Calculated properties

crystal, symmetry, theory, mean atomic volume [Å³/atom], experiment
AlGa5N6, P31m, GGA-PBEsol, 11.2, -
Sb4Se3Te3, C2/m, PET-OMAD-S (machine-learned potential), 29.3, -
Co4SiGe3, Cm, GGA-PBEsol, 12.5, -
ZrTiSi2, Pmn2_1, GGA-PBE, 16.3, -
La3ScGe3, P-6m2, r²SCAN, 28.9, -
TaAsP, Cm, GGA-PBE, 17.2, -
1T-SnSe2, P-3m1, PET-OMat-S+D3(BJ) (machine-learned potential), 25.7, volume = 25.64 Å³/atom (diffraction)
Li2TaNbO6, R3, GGA-PBEsol, 10.6, -
Cd2ZnSe2Te, P1, r²SCAN, 28.7, -
Tl4Se3S, Fmm2, rev-vdW-DF2, 28.7, -
PtPdSi, I-4m2, GGA-PBE, 15.7, -
RhPb2, I4/mcm, GGA-PBEsol, 21.6, volume = 21.64 Å³/atom (diffraction)
VMoN2, P-6m2, PET-MAD-S 1.6 (machine-learned potential), 9.3, -
InGaAl2O6, P-3m1, GGA-PBEsol, 10.2, -
beta-TaNO, P2_1/c, GGA-PBEsol, 10.6, volume = 10.76 Å³/atom (diffraction)
MgIn2Sn, Cmmm, r²SCAN, 24.9, -
Cd2SeS, P-4m2, r²SCAN, 27.2, -
sphalerite-type CdTe, -, PET-OMAD-S+D3(BJ) (machine-learned potential), 33.0, volume = 34.01 Å³/atom (diffraction)
Ga2AlP3, Cc, r²SCAN, 20.3, -
AuTlGa, Imma, GGA-PBE, 22.4, -
Ba3Al2Si2, Immm, GGA-PBE, 31.5, volume = 29.86 Å³/atom (diffraction)
InAlP2, P3m1, GGA-PBE, 23.5, -
TiSi2O6, C2, PET-OMAD-S (machine-learned potential), 14.9, -
InAlN2, P3m1, r²SCAN, 12.9, -
Sn5CGe4, Imm2, PET-OMat-S (machine-learned potential), 26.8, -
ZrSi2, Fddd, GGA-PBE, 16.6, ZrSi2 (Cmcm): volume = 16.79 Å³/atom (diffraction)
TiBi2AlO6, R-3, GGA-PBEsol, 11.4, -
beta-GeTe, -, PET-MAD-S 1.6 (machine-learned potential), 26.6, volume = 27.16 Å³/atom (diffraction)
SnGe2SiO8, Pmmm, SevenNet-l3i5 (machine-learned potential), 10.0, -
Zr2N, P4_2/mnm, SevenNet-0 (machine-learned potential), 16.4, -
HfZrBr2Cl6, P1, PBE+D3(BJ), 28.8, -
CdZnGa4O8, F-43m, PBEsol+U, 10.9, -